{"compound": "MoZn3", "space_group": "Pm-3m", "method": "phonons alone in r²SCAN, at 300 K", "mean free path of conduction electrons at 300 K with the r2SCAN meta-GGA [nm]": 23.6}
{"compound": "pyrite-type RuS2", "method": "r²SCAN", "V/N [Å3/atom]": 15, "experimental value": "volume 14.72 Å³/atom (diffraction)"}
{"compound": "CuHgO2", "space_group": "C2/m", "system": "temperature: 300, grain: 50", "method": "Boltzmann equation in PET-OMat, on a structure that the potential relaxed and DFT didn't", "mean lattice thermal conductivity κ_L at 300 K (BTE, machine learning potential) [W m⁻¹ K⁻¹]": 9.55, "lattice contribution to the thermal conductivity at 300 K, maximum over all directions (Boltzmann transport, machine-learnt potential) [W m⁻¹ K⁻¹]": 17.47, "min. principal κ_L (300 K, BTE, MLIP) [W m⁻¹ K⁻¹]": 1.50, "κ_L,max/κ_L,min at 300 K (MLIP, BTE)": 11.61, "MLIP-BTE average κ_lat at 300 K with no isotope scattering [W m⁻¹ K⁻¹]": 9.64, "MLIP-BTE average phonon linewidth normalized by frequency at 300 K [%]": 2.37}
{"compound": "Rb5Cu5O8(O2)2", "space_group": "C2/m", "method": "r²SCAN+U", "calculated energy gap [eV]": 1.4}